Simulation summary

## NiAs-type chromium monotelluride (10-10), 3.5 Å slab
DFT-LDA results
remark: doubtful: it includes the strain energy of another functional's geometry
surface energy: 0.72 J m⁻²

## InAlO3 in P1, Zr_Al (6-fold site), 1 of 6 replaced
DFT (PBE) results
substitutional energy: -1.06 eV

## ZnSiCS in R3m, (11-20) surface, 6.6 Å film
PBEsol+D3(BJ) results
ionization potential (IP): 4.88 eV

## LiGaSe2 in R3m, neutral Se interstitial, 28-atom cell, from the pure elements
DFT (PBE) results
defect formation enthalpy ΔHf: 1.12 eV

## O3-type NaCrS2 in R-3m, (11-20) surface, 8.8 Å film
DFT (PBEsol) results
electron affinity χ: 3.99 eV

## Sc2Ta2GaAs in F222
r2SCAN meta-GGA results
remark: doubtful
average DOS within approximately ±0.2 eV of the Fermi level: 0.298 states/eV per atom

## ScInSi2O7 in C2
DFT (PBE) results
electron band mass: 0.53 m_e

## MnZnS2 in P3m1, Ag_Mn, 1 of 9 replaced
DFT-LDA results
remark: not the ground state
total spin moment ms of the cell: 39 μB
largest local magnetic moment (spin contribution): 4.362 μB

## Al3PAs2 in I-4m2, neutral Al vacancy (next to 4 As), 30-atom cell, from the pure elements
MS2 results
remark: doubtful: it includes the strain energy of another functional's geometry
defect formation enthalpy ΔHf: 4.95 eV

## L12 CuNi3
MACE-MPA-0 (machine-learned potential) results
ΔE_mix vs. Fm-3m Ni and Fm-3m Cu: 43.57 meV per atom

## lautite (CuAsS), (100) surface, 11.3 Å slab
r²SCAN+SOC results
electron affinity χ: 4.13 eV

## MgCdI4, isolated sheet
revTPSS results
ionization potential (IP): 6.50 eV

## orthorhombic palladium monogermanide
DFT (PBEsol) results
average DOS within approximately ±0.4 eV of the Fermi level: 0.268 states/eV per atom

## Nb2O5 in Pmmn, (010) surface, 12.9 Å film
DFT (PBE) results
calculated Eg^dir: 2.272 eV
measured: bulk Nb2O5 (orthorhombic T-phase, Pbam): band gap 3.42 eV (powder, UV-vis spectroscopy)

## fcc La in Fm-3m
DFT (PBEsol) results
volume per atom: 33.8 A^3/atom
measured: volume 37.30 Å³/atom (diffraction)

## zirconia in P42/nmc, Ti_Zr, 1 of 8 replaced
DFT (PBEsol) results
substitutional energy: 1.37 eV